{"compound": "NaMn3O6", "space_group": "No. 12", "system": "(010) facet, 12.6 Å film", "method": "r²SCAN+rVV10", "remark": "doubtful: it includes the strain energy of another functional's geometry", "surface energy [J/m²]": 1.11}
{"compound": "L21 TiRu2Si", "method": "optB88-vdW", "calculated band gap [eV]": 0.00, "measured": "band gap 0.24 eV (polycrystal)"}